According to GGA-PBEsol, zinc-blende InSb (space group F-43m) has an atomic volume of 34.4 Å^3/atom. In the lab, it shows a volume of 33.85 Å³/atom (diffraction).